| formula | symmetry | method | cell volume per atom [Å³ per atom] | expt. |
|---|---|---|---|---|
| Sc3GaAl2 | P4/mmm | r2SCAN | 19.0 | - |
| BaMg3Ir | Pm-3m | r2SCAN | 27.0 | - |
| La3Rh | Pnma | r2SCAN | 31.7 | - |
| TcF6 | Pnma | r2SCAN+rVV10 | 13.1 | - |
| ZrIrGa4 | Cmcm | r2SCAN | 16.9 | - |
| AgAlSiSe4 | I-4 | r2SCAN+rVV10 | 24.2 | - |
| UO(P2O7) | C2/m | r2SCAN+rVV10 | 13.7 | - |
| Cd2URuO8 | Cmmm | r2SCAN | 13.3 | - |
| Nb5Mo4Al | P4/mmm | r2SCAN | 16.7 | - |
| Mg5Pt2Ag | Pbam | r2SCAN | 17.2 | - |
| Ti2Mn4Ga3C3 | C2/c | r2SCAN | 12.0 | - |
| W2AlGe3 | P4mm | r2SCAN | 15.0 | - |
| Ta5Nb6Pt | Immm | r2SCAN | 17.7 | - |
| Rb2KAcCl6 | P21/c | r2SCAN+rVV10 | 34.6 | - |
| FrAuBr3 | I4/mmm | r2SCAN+rVV10 | 33.8 | - |
| CsPuHBr6 | P1 | r2SCAN+U | 38.8 | - |
| NiCuZn4 | C2/m | r2SCAN | 12.6 | - |
| Sr5Sb3 | P6_3/mcm | r2SCAN+rVV10 | 36.2 | Sr5Sb3 (Pnma): volume 36.32 Å³/atom (130 K, diffraction) |
| K3LiMn2Br9 | P-3m1 | r2SCAN+U+rVV10 | 28.6 | - |
| Sr2Pd4ZnSb3 | P-4m2 | r2SCAN | 22.4 | - |
| Sr3Pt4Ga7 | C2/m | r2SCAN | 19.8 | - |
| FeCoNi4 | P2_1/m | r2SCAN | 10.8 | - |
| Rb2NaScCl6 | Fm-3m | r2SCAN+rVV10 | 27.1 | - |
| Pa2PoO7 | R-3m | r2SCAN | 13.5 | - |